Computed values

| Formula | Symmetry | Case | Theory | Volume [Å3/atom] | expt. |
|---|---|---|---|---|---|
| CdBe3S2Se2 | P3m1 | at 8 GPa | PBE | 16.7 | - |
| trigonal CdZnSe2 | P3m1, No. 156 | - | Stillinger-Weber (force field) | 25.1 | - |
| antifluorite Li2S | - | - | MACE-MPA-0 (machine-learned potential) | 15.7 | volume 15.62 Å³/atom (diffraction) |
| LiGaSTe | Aem2 | - | PBEsol | 24.6 | - |
| trigonal PdNiCo2Sn4 | P-3m1, No. 164 | - | vdW-DF-C09 | 17.7 | - |
| TaVNb2O10 | Cm | - | PET-OMAD-S (machine-learned potential) | 13.2 | - |
| tetragonal NaAgO | I4/mmm, No. 139 | started as I-4m2 | LDA | 16.0 | volume 17.43 Å³/atom (diffraction) |
| cubic Ag2O | Pn-3m, No. 224 | - | r2SCAN | 17.9 | volume 17.50 Å³/atom (diffraction) |
| rhombohedral Ga2TeSe | R3m, No. 160 | - | PBE+D3(BJ) | 27.2 | - |
| tetragonal ZrTi2N3 | I4/mmm, No. 139 | +2% biaxial strain in the (001) plane | r2SCAN | 10.8 | - |
| rhombohedral CdMg4S5 | R3m, No. 160 | - | PET-OMAD-S (machine-learned potential) | 23.0 | - |
| tetragonal W4Ag | I4/m, No. 87 | - | PET-OMAD-S (machine-learned potential) | 16.0 | - |
| monoclinic HfZrO4 | P2_1/m, No. 11 | - | SevenNet-l3i5 (machine-learned potential) | 11.5 | - |
| tetragonal NiAgIn4 | I422, No. 97 | -0.5% biaxial strain in the (001) plane | SevenNet-0 (machine-learned potential) | 21.2 | - |
| orthorhombic Cu2SBr2 | Pmmm, No. 47 | - | rev-vdW-DF2 | 25.1 | - |
| orthorhombic Fe2Co | Fmmm, No. 69 | - | MEAM (force field) | 11.5 | - |
| beta-tin Ge | - | - | MACE-MPA-0 (machine-learned potential) | 19.6 | Ge (Fd-3m): volume 22.63 Å³/atom (diffraction) |
| alpha-V2O5 | Pmmn | -0.5% biaxial strain in the (100) plane | PBE | 13.2 | unstrained V2O5 (Pmmn): volume 12.80 Å³/atom (292 K, diffraction) |
| tetragonal SrPbTi2O6 | I-42m, No. 121 | +1.5% biaxial strain in the (001) plane | PBEsol | 12.2 | - |
| HfVCo2Si2 | Pmc21 | - | SevenNet-0 (machine-learned potential) | 13.3 | - |
| hexagonal Mg2Cu | P6_222, No. 180 | - | MACE-MPA-0 (machine-learned potential) | 18.3 | Mg2Cu (Fddd): volume 18.22 Å³/atom (diffraction) |
| cubic WS3 | Pm-3m, No. 221 | - | r2SCAN | 25.3 | - |
| orthorhombic NaH2AlCO5 | Imma, No. 74 | -2% uniaxial strain along [001] | PET-OMat-S (machine-learned potential) | 10.1 | unstrained NaH2AlCO5 (Imma): volume 9.84 Å³/atom (diffraction) |
| TiNiCuAl | P4mm | - | PET-OMat-S (machine-learned potential) | 13.3 | - |
| trigonal HfZr2Ti3N6 | P3m1, No. 156 | +0.5% biaxial strain in the (11-20) plane | SevenNet-0 (machine-learned potential) | 10.9 | - |
| orthorhombic Ta3N5 | Imm2, No. 44 | - | PBE | 11.5 | Ta3N5 (Cmcm): volume 12.82 Å³/atom (diffraction) |
| tetragonal Al2GaAs3 | I-4m2, No. 119 | - | GFN1-xTB (tight binding) | 22.4 | - |
| hexagonal GeC | P6_3/mmc, No. 194 | - | r²SCAN+D3(BJ) | 16.2 | - |
| β-Ge3N4 | P6_3/m, No. 176 | +3% uniaxial strain along [0001] | PBE | 13.2 | - |
| TiN | - | -3% biaxial strain in the (001) plane | LDA | 8.6 | unstrained TiN (Fm-3m): volume 9.51 Å³/atom (diffraction) |
| trigonal MgZn2O3 | P3m1, No. 156 | - | SevenNet-0 (machine-learned potential) | 12.3 | - |
| orthorhombic Sn2Si5Ge7 | Imm2, No. 44 | Imm2 order with 48% unlike pairs | r2SCAN | 23.2 | - |